Compound; Symmetry; Functional; Result; experimental value
triclinic C6H14Fe2N4O4S2; P-1; r²SCAN+D3(BJ); volume 11 Å³ per atom; volume 11.21 Å³/atom (273 K, diffraction)
rhombohedral B2Al5As4P3; R3m; HSE06; calculated smallest direct gap 1.271 eV; -